{"compound": "In₅N₂P₃", "space_group": "Cm", "system": "-1% biaxial strain in the (11-20) plane", "method": "r2SCAN", "volume [Å³/atom]": 21.2}
{"compound": "Al₃P₂As", "space_group": "I4̄m2", "method": "r2SCAN", "volume [Å³/atom]": 21.2}
{"compound": "MgZnO2", "space_group": "P3m1", "system": "+1.2% biaxial strain in the (0001) plane", "method": "rigid-ion Morse (force field)", "volume [Å³/atom]": 11.9}
{"compound": "Li₄GeO₄", "space_group": "P1̄", "system": "+1% biaxial strain in the (001) plane", "method": "rigid-ion Morse (force field)", "volume [Å³/atom]": 10.4, "experiment": "unstrained Li4GeO4 (Cmcm): volume 9.60 Å³/atom (diffraction)"}
{"compound": "Sr4As2O", "space_group": "I4/mmm", "method": "PBEsol", "volume [Å³/atom]": 26.9}
{"compound": "alpha-MnTe", "space_group": "P6₃/mmc", "system": "-2% biaxial strain in the (0001) plane", "method": "PBE", "volume [Å³/atom]": 22.6, "experiment": "unstrained MnTe (P63/mmc): volume 24.89 Å³/atom (diffraction)"}
{"compound": "LaAg₄Ba", "space_group": "F4̄3m", "method": "PBEsol", "volume [Å³/atom]": 23.3}
{"compound": "Zn2SnSiO6", "space_group": "R3", "method": "rigid-ion Morse (force field)", "volume [Å³/atom]": 10.1}